Calculated properties

PBEsol run on InCu4Au in F-43m, neutral gold-on-indium antisite defect (Au(In)), 24 atoms per supercell finished: density of states within about 0.4 eV of the Fermi level = 0.338 states/eV per atom
LDA run on NiTaHf2 in P4/mmm, (110) face, 8.8 Å slab (remark: doubtful: it includes the strain energy of another functional's geometry) finished: surface energy = 2.38 J/m²
HSE06 run on ZrS3 in P21/m finished: theoretical widest gap near the Fermi level = 1.979 eV, theoretical gap between filled and empty levels = 1.979 eV [experiment: band gap = 1.91 eV]
r²SCAN+D4 run on Ag2LiPSe4 in I-42m finished: formation energy = -0.37 eV per atom
vdW-DF-cx run on CoSrO2Br in Cmcm, neutral oxygen vacancy (V(O)), 30 atoms per supercell finished: density of states within about 0.4 eV of the Fermi level = 0.527 states/eV per atom, spin polarisation near the Fermi level = -94.55 %, net spin moment of the cell = 11.99 μB, largest spin moment on one atom = 1.792 μB
rev-vdW-DF2 run on PS2 in P-3m1 finished: density of states within about 0.4 eV of the Fermi level = 0.362 states/eV per atom
r²SCAN run on LiAlSe2 in Pna21, (010) surface, 4.1 Å film finished: surface energy = 0.31 J/m²
PBEsol run on ordered Sc0.4In0.2Al0.4N in Imm2, (010) face, 6.6 Å slab finished: ionization potential = 4.20 eV
PBEsol run on Sc3Cu in Pnma, (010) surface, 4.3 Å film finished: theoretical band gap = 0.00 eV
HSE03 run on ordered In0.25Al0.75As0.5Sb0.5 in P3m1 (remark: doubtful: the gap is so narrow that the bands may be inverted) finished: mean electron effective mass = 0.14 electron masses
PBEsol run on Ga5N3P2 in R3m, Zn substituting for Ga (site 3 of 5), 1 in 15 finished: density of states within about 0.4 eV of the Fermi level = 0.081 states/eV per atom
HISS run on Zn2CuRh3 in Cmmm, (010) face, 18.9 Å slab (remark: doubtful: it includes the strain energy of another functional's geometry) finished: surface energy = 1.75 J/m²
PBEsol run on CsCl-type PdSc, silver dopant on a palladium site (Ag(Pd)), 3.12% Ag-doped finished: density of states within about 0.4 eV of the Fermi level = 0.729 states/eV per atom
r²SCAN+rVV10 run on Al4CuNi2 in Amm2 (remark: doubtful: it includes the strain energy of another functional's geometry) finished: formation energy = -0.42 eV per atom
r²SCAN run on In3GaTe4, sheet finished: mean distance to the nearest neighbour = 2.736 Å, height between the outermost atoms = 5.532 Å, lattice constant a = 4.271 Å, lattice constant b = 7.405 Å, mean distance from Te to its 3 nearest neighbours = 2.813 Å
r²SCAN run on Al5Ag4 in C2/m, neutral silver vacancy (V(Ag)) (next to 4 Ag and 8 Al), 27 atoms per supercell finished: density of states within about 0.4 eV of the Fermi level = 0.288 states/eV per atom
HSEsol+SOC run on AlZn2CaSi, (100)-oriented slab, ~12 Å thick ({100} of the parent tetragonal lattice), outermost Ca replaced by Li finished: theoretical band gap = 0.00 eV
PBEsol run on ordered Hg0.2Zn0.8Se0.2Te0.8 in R3m finished: formation energy = -0.37 eV per atom
r²SCAN+D3(BJ)-ATM run on HfS3 in P21/m, bismuth dopant on a sulfur site (Bi(S)) (site 3 of 3), 1/24 substitution finished: theoretical widest gap near the Fermi level = 0.316 eV, theoretical gap between filled and empty levels = 0.252 eV [experiment: undoped HfS3 (monoclinic P2_1/m, P21/m): band gap = 2.45 eV (single crystal, UV-VIS absorption)]
SOGGA run on K2NaBP2 in C2/m finished: formation energy = -0.29 eV per atom
r²SCAN run on Cu2YMg in Fm-3m finished: lattice constant a = 6.617 Å
SOGGA run on NiLu in Pnma, (010) face, 8.0 Å slab finished: work function = 3.66 eV
SOGGA run on AgPd3 in P63/mmc, (0001) face, 9.1 Å slab finished: density of states within about 0.2 eV of the Fermi level = 1.278 states/eV per atom
LDA run on MnP-type IrSi in Pnma finished: density of states within about 0.2 eV of the Fermi level = 0.446 states/eV per atom